Simulation summary

| Crystal | Symmetry | Case | Theory | Remark | Result | observed |
|---|---|---|---|---|---|---|
| ordered AlP0.2Sb0.8 (11-20) surface | R3m, rhombohedral | d_slab = 6.4 Å | DFT-LDA | - | electron affinity χ 4.9 eV | - |
| Ca3Mg2Ag | C2/m | neutral Mg-on-Ca antisite (next to 3 Ag, 6 Ca and 5 Mg), 36-atom cell, from the pure elements | GGA-PBEsol | - | formation energy 0.3 eV | - |
| Ra2ScWO6 | Fm-3m, cubic | Nb substitutional on W (Nb_{W}), on 1 of 4 sublattice sites | r²SCAN | doubtful | ΔE_sub -2.7 eV | - |
| MoPt5 (10-10) surface | P-62m, hexagonal | d_slab = 16.6 Å | HSE | doubtful: it includes the strain energy of another functional's geometry | surface energy γ 2.1 J/m^2 | - |
| CaH2CdO2Cl2 | P3m1 | neutral H vacancy (site 2 of 2), 32-atom cell, from the pure elements | HSE | - | formation energy 3.0 eV | - |
| MnSeO4 | Pnma | - | HSE | not the ground state | lattice constant a 9.266 Å; cell length b 7.074 Å; unit-cell edge length c 5.038 Å | a = 9.219 Å (powder, X-ray and neutron diffraction, on the paper's own axes) |
| TaMo3 | P4/mmm, tetragonal | neutral missing Mo atom (v_{Mo}) (next to 4 Mo and 4 Ta), Ta-rich limit, 32-atom supercell | GGA-PBEsol | - | formation energy 3.6 eV | - |
| Y4Ag | I4/mmm | neutral Ag interstitial, 25-atom cell | GGA-PBEsol | - | DOS within ~0.4 eV of EF 1.294 states/eV per atom | - |
| potassium hydrogen sulfide (KHS) | Pmc21, orthorhombic | - | PET-OMAD-S (machine-learned potential) | - | V/N 30 Å^3/atom | - |
| Sr6Sn2O | P21/c | neutral Sr vacancy (site 2 of 3), 36-atom cell, from the pure elements | PET-OMat-S (machine-learned potential) | - | formation energy 0.6 eV | - |
| La2Rh3PdSn2 | P3m1, trigonal | In substitutional on Sn (In_{Sn}) (next to 3 Pd and 3 Rh), on 1 of 8 sublattice sites | GGA-PBEsol | - | ΔE_sub 0.5 eV | - |
| ordered Ta0.5Nb0.5C | P-1, triclinic | neutral missing C atom (v_{C}) (site 5 of 5), pure-element reservoirs, 32-atom supercell | HSE | doubtful: it includes the strain energy of another functional's geometry | formation energy 0.3 eV | - |
| PbBi2S4 | R-3m, rhombohedral | sheet, number of layers: 1 | HSE | - | IP 6.8 eV | - |
| Ru2Co | P-3m1 | - | PBEsol+SOC | - | DOS within ~0.2 eV of EF 1.347 states/eV per atom; maximum atom-resolved spin moment 0.882 Bohr magnetons; highest atom-resolved orbital moment mL in absolute value 0.053 Bohr magnetons | - |
| YNi6Ge6 (10-11) surface | P6/mmm, hexagonal | d_slab = 3.8 Å | GGA-PBEsol | - | workfunction 4.7 eV | - |
| TaCrN (10-10) surface | P31m, trigonal | d_slab = 8.7 Å | r²SCAN | doubtful | workfunction 3.8 eV | - |